Calculated properties

With r2SCAN, we obtain for monoclinic Ba<sub>5</sub>In<sub>3</sub>HfTa<sub>3</sub>O<sub>18</sub> (#11) a net moment of 0.0 μB per atom.

With RPBE, we obtain for the (001) face of tetragonal Pd<sub>2</sub>Cu<sub>10</sub>AuZn<sub>3</sub>Sb<sub>2</sub> (#139) (slab: large) (remark: relaxed again to a c axis 9% longer than its try's) an adsorption energy of S by RPBE of 0.32 eV.

Calculations on periclase (MgO) with G0W0 from r2SCAN, before the exciton yield a computed band gap by G0W0, before the exciton of 8.11 eV.

With r2SCAN, we obtain for the (101) face of tetragonal VSi<sub>4</sub>C<sub>5</sub> (#82) (remark: may be polar) a surface energy of 2.9 J/m².

Calculations on monoclinic LiBiS<sub>2</sub> (#15) with r2SCAN+rVV10 yield a density of 5.45 g/cm³, an energy above competing phases of 5 meV/atom and a cohesive energy of 3.43 eV/atom.

Calculations on tetragonal double perovskite Ba<sub>2</sub>YTaO<sub>6</sub> with r2SCAN yield a density of 7.04 g/cm³, an energy above competing phases of -86 meV/atom and a cohesive energy of 6.78 eV/atom.

With r2SCAN+rVV10, we obtain for the (100) face of tetragonal BeGa<sub>2</sub>Te<sub>4</sub> (#82) a surface energy of 0.6 J/m².

Calculations on trigonal MgHf<sub>2</sub>N<sub>2</sub> (#164) with r2SCAN yield a net moment of 0.0 μB per atom.

Calculations on MgBe3Te2Se2 (Pmn21) with r2SCAN+rVV10 yield a computed band gap of 3.0 eV.

With DD-RSH-CAM with spin-orbit coupling, we obtain for tetragonal Hg<sub>3</sub>ZnS<sub>4</sub> (#121) a computed band gap of 1.2 eV.

With HSE06, we obtain for layered LiNbO<sub>2</sub> a computed band gap of 2.4 eV.

With r2SCAN+rVV10, we obtain for the (152) surface of CsAgHfTe3 (Cmcm) a surface energy of 0.4 J/m².

With r2SCAN, we obtain for rhombohedral LaCeN<sub>2</sub> (#166) a shear modulus of 74 GPa and a Young's modulus of 185 GPa.

With r2SCAN+rVV10, we obtain for the (100) face of orthorhombic Pd<sub>8</sub>Cu<sub>7</sub>In<sub>3</sub> (#65) a surface energy of 1.7 J/m².

With HSE06, we obtain for orthorhombic Li<sub>3</sub>TaO<sub>4</sub> (#31) a computed band gap of 7.0 eV. In the lab, Li3TaO4 (alloy, Fm-3m) shows a band gap of 4.65 eV.

Calculations on the (0001) face of rhombohedral LiPd<sub>2</sub>ScTe<sub>2</sub> (#166) with r2SCAN+rVV10 yield a surface energy of 0.5 J/m².

Calculations on tetragonal Ba<sub>3</sub>Sn<sub>2</sub>O<sub>7</sub> (#139) with HSE06 yield a computed band gap of 3.6 eV.

Calculations on rhombohedral Cr<sub>2</sub>B<sub>9</sub>P<sub>13</sub> (#160) with HSE06 yield a volume of 12 Å³ per atom.

With r2SCAN+U+rVV10, we obtain for trigonal CoO<sub>2</sub> (#165) a density of 4.89 g/cm³ and an energy above competing phases of 210 meV/atom.

With r2SCAN+rVV10, we obtain for tetragonal LaOs<sub>2</sub>B<sub>2</sub> (#139) a net moment of 0.0 μB per atom.

With r2SCAN+U, we obtain for NiTe2O5 (Pbcn) a bulk modulus of 74 GPa.

With r2SCAN, we obtain for orthorhombic PdAg<sub>2</sub>Se (#63) a net moment of 0.0 μB per atom.

Calculations on rhombohedral KZr<sub>3</sub>O<sub>2</sub>N<sub>2</sub> (#166) with r2SCAN yield a computed band gap of 0.0 eV.

With r2SCAN, we obtain for orthorhombic CaGe<sub>2</sub>O<sub>5</sub> (#60) an energy of formation of -2.2 eV per atom.